Computed values

We ran PBEsol on AlAgRuTi in I-4m2, #119 and found that its volume per atom is 14.8 Å³ per atom.
When Li2CN2 in I4/mmm, #139 (uniaxial strain ∥ [001]: +2%) is calculated with r2SCAN, the volume per atom is 11.6 Å³ per atom. In the lab, unstrained Li2CN2 (I4/mmm) shows a volume of 11.78 Å³/atom (diffraction).
We ran PBEsol on LiPO3 in R-3c, #167 and found that its volume per atom is 10.6 Å³ per atom. Measurements on LiPO3 (P21/c) find a volume of 11.91 Å³/atom (diffraction).
We ran PBEsol on Li2CuSb in F-43m (+1% uniaxial strain along [111]) and found that its volume per atom is 15.4 Å³ per atom.
We ran PET-OMAD-S (machine-learned potential) on L12 Pt3Pd and found that its volume per atom is 14.8 Å³ per atom.
When antifluorite K2Te is calculated with PBEsol, the volume per atom is 43.7 Å³ per atom. In experiments on it, the volume is 46.50 Å³/atom (diffraction).
We ran PBEsol on Cu3Au-type Au3Pd and found that its volume per atom is 16.3 Å³ per atom.
We ran PBE on KMgCl3 in Pm-3m and found that its volume per atom is 25.2 Å³ per atom.
We ran PBEsol on Cd2CaP2 in P-3m1, #164 and found that its volume per atom is 21.7 Å³ per atom. Experiment gives it a volume of 22.28 Å³/atom (diffraction).
When AlSrSiH in P3m1, #156 is calculated with PBEsol+D3(BJ), the volume per atom is 17.6 Å³ per atom.
When Al2PAs in P3m1, #156 ((0001) plane strained biaxially by +3.6%) is calculated with LDA, the volume per atom is 22.4 Å³ per atom.
We ran vdW-DF-cx on RhNaTl2F6 in Fm-3m, #225 and found that its volume per atom is 15.3 Å³ per atom. In experiments on RhNaTl2F6 (Fm-3m), the volume is 15.49 Å³/atom (diffraction).
We ran LDA on half-Heusler SnNiTi and found that its volume per atom is 16.3 Å³ per atom. In experiments on it, the volume is 17.44 Å³/atom (diffraction).
We ran PBEsol on Be in P6_3/mmc, #194 (under 3 GPa) and found that its volume per atom is 7.7 Å³ per atom. Experimentally, Be (P63/mmc) at ambient pressure has a volume of 8.11 Å³/atom (diffraction).
We ran PET-OMAD-S (machine-learned potential) on wurtzite InSb in P63mc (started as wurtzite) and found that its volume per atom is 34.6 Å³ per atom. Experimentally, InSb (F-43m) has a volume of 33.98 Å³/atom (diffraction).
We ran PW91 on TaHf2C2N in P-3m1, #164 and found that its volume per atom is 11.9 Å³ per atom.
When Au2RhSc3 in P-3m1, #164 is calculated with PET-OMAD-S (machine-learned potential), the volume per atom is 18.0 Å³ per atom.
When perovskite CaCsF3 is calculated with PBE+D3 (remark: doubtful), the volume per atom is 18.9 Å³ per atom.
When InTe in Fm-3m is calculated with r2SCAN, the volume per atom is 30.2 Å³ per atom. Experimentally, it has a volume of 29.22 Å³/atom (diffraction).
When rock-salt SnTe in Fm-3m, #225 is calculated with PBEsol, the volume per atom is 31.0 Å³ per atom. Measurements on it find a volume of 31.11 Å³/atom (diffraction).
We ran PET-OMat-S (machine-learned potential) on epsilon-TiH2 in I4/mmm and found that its volume per atom is 7.2 Å³ per atom. Experiment gives it a volume of 7.25 Å³/atom (diffraction).
When Ta2RuCu in I4/mmm is calculated with AM05, the volume per atom is 14.9 Å³ per atom.
When Cd4Se3S in Cm, #8 is calculated with PBEsol, the volume per atom is 27.4 Å³ per atom.
We ran SevenNet-l3i5 (machine-learned potential) on AlInN2 in P3m1, #156 and found that its volume per atom is 13.3 Å³ per atom.
We ran PBEsol on perovskite TaKO3 (uniaxial strain ∥ [001]: -1.5%) and found that its volume per atom is 12.6 Å³ per atom. As measured, unstrained TaKO3 (Pm-3m) has a volume of 12.69 Å³/atom (298 K, diffraction).
We ran PBEsol on calcite-type MgCO3 (under 3 GPa) and found that its volume per atom is 9.0 Å³ per atom. Experimentally, MgCO3 (R-3c) at ambient pressure has a volume of 9.32 Å³/atom (diffraction).
When rock-salt PbSe in Fm-3m, #225 is calculated with SCAN, the volume per atom is 29.1 Å³ per atom. Experimentally, it has a volume of 28.67 Å³/atom (298 K, diffraction).
We ran r2SCAN on L12 In3Sc and found that its volume per atom is 22.7 Å³ per atom. In experiments on it, the volume is 22.18 Å³/atom (diffraction).
We ran PBE on hcp Ag (hcp (A3) input geometry) and found that its volume per atom is 17.8 Å³ per atom. Experimentally, it has a volume of 17.81 Å³/atom (diffraction).
When K4BeAs2 in R-3m is calculated with PBEsol, the volume per atom is 33.6 Å³ per atom. Experiment gives K4BeAs2 (R-3m) a volume of 34.33 Å³/atom (diffraction).
When Zn3NSb in Pm-3m is calculated with PET-MAD-S 1.6 (machine-learned potential), the volume per atom is 15.3 Å³ per atom.
We ran revPBE on Mo2W3 in I4/mmm, #139 and found that its volume per atom is 16.2 Å³ per atom.